Simulation summary

Q: What does PBEsol give for Cd₅Hg₂S₆Se in Imm2 (+2% strain along [100], no Poisson relaxation)?
A: The calculated electronic band gap is 0.3 eV.

Task: estimate the r²SCAN result for Ga₂Al₂Te₃SSe₂ in P1.
Answer: formation energy -0.7 eV atom⁻¹

Q: What does r²SCAN give for Hg2Al3GaSe4 in Cm (remark: doubtful)?
A: The conduction-band effective mass is 0.33 mₑ.

Task: estimate the RS-DDH+SOC result for AgTaCl6 in R-3 (+0.75% biaxial strain in the (0001) plane).
Answer: calculated electronic band gap 4.1 eV

Task: estimate the SCAN result for magnesium titanium nitride (MgTiN₂) in R-3m.
Answer: calculated minimum direct band gap 1.705 eV

Task: estimate the RPA@r2SCAN result for vanadium ruthenium phosphide (VRuP) in F-43m.
Answer: formation energy -0.5 eV atom⁻¹

Task: estimate the r²SCAN result for NiAs-type titanium monosulfide.
Answer: electronic density of states near the Fermi level (within about 0.2 eV) 0.617 states/eV per atom and ⟨vF⟩ 2.746 10⁵ m/s

Q: What does LDA give for beta-molybdenum monoboride (+1% (010) biaxial strain)?
A: The electronic density of states near the Fermi level (within about 0.2 eV) is 0.442 states/eV per atom, the ⟨vF⟩ is 5.897 10⁵ m/s, the total energy per atom referenced to zero strain is 3.625 meV atom⁻¹ and the average in-plane stress (σxx + σyy)/2 (tensile > 0) is 5.863 GPa.

Q: What does PBEsol give for CdBi₂Te₂Se₂ in C2?
A: The bulk modulus is 37 GPa.

Q: What does LAK give for cadmium cyanamide in I-4m2?
A: The volume is 17 Å³ per atom.
In the lab, CdCN2 (R-3m) shows a volume of 13.10 Å³/atom (diffraction).

Q: What does r2SCAN+D3(BJ) give for iridium indium aluminum boride (Ir₄In₄AlB) in C2/m?
A: The formation energy is -0.4 eV atom⁻¹.

Task: estimate the PET-MAD-S 1.6 (machine-learned potential) result for Sr₃AsClBr₂ in P4/mmm.
Answer: frequency of the lowest Γ-point optical mode (negative values denote imaginary frequencies) 24.41 cm^-1

Q: What does LDA give for PtIn₂ intermetallic in Fm-3m?
A: The electronic density of states near the Fermi level (within about 0.2 eV) is 0.367 states/eV per atom and the ⟨vF⟩ is 11.70 10⁵ m/s.

Q: What does PBEsol give for RbNaH₂I₄ in I222?
A: The bulk modulus is 9 GPa.

Task: estimate the N12 result for LiCd2InTe2Se2 in Fmm2.
Answer: conduction-band effective mass 0.13 mₑ

Q: What does r²SCAN give for YHfPt₄Ga₂ intermetallic in P-6m2?
A: The electronic density of states near the Fermi level (within about 0.2 eV) is 0.453 states/eV per atom.

Q: What does r²SCAN give for MgCd₄S₂Se₃ in R3m?
A: The lattice parameter a is 4.232 Å, the unit-cell parameter c is 52.01 Å, the density ρ is 4.787 g/cm³, the average distance from each atom to its closest neighbor is 2.572 Å, the shortest bond length from Mg to its first coordination sphere is 2.530 Å and the longest Mg–neighbour distance in the first coordination sphere is 2.574 Å.

Q: What does r2SCAN+D4 give for SrCaNCl in P-6m2 (remark: without LO-TO splitting)?
A: The maximum zone-center phonon frequency (no LO-TO splitting) is 493 cm^-1.

Q: What does LDA give for In3AlN4 in Amm2?
A: The calculated electronic band gap is 0.2 eV.

Task: estimate the HSEsol result for magnesium mercury zinc selenide (MgHgZn₃Se₅) in R3m.
Answer: calculated electronic band gap 1.2 eV

Task: estimate the PBEsol result for Al4PAs2Sb in Pmm2.
Answer: formation energy -0.4 eV atom⁻¹

Task: estimate the LDA result for indium gallium antimonide (In₅Ga₂Sb₇) in R3m (remark: doubtful: it includes the strain energy of another functional's geometry).
Answer: formation energy -0.1 eV atom⁻¹

Q: What does HSE06 give for CaLaCoCu intermetallic in Amm2 (at the lattice parameters of CaLaIrCu) (remark: without LO-TO splitting)?
A: The maximum zone-center phonon frequency (no LO-TO splitting) is 172 cm^-1.

Q: What does PBEsol give for LiScNiSi in F-43m?
A: The frequency of the lowest Γ-point optical mode (negative values denote imaginary frequencies) is 218.3 cm^-1.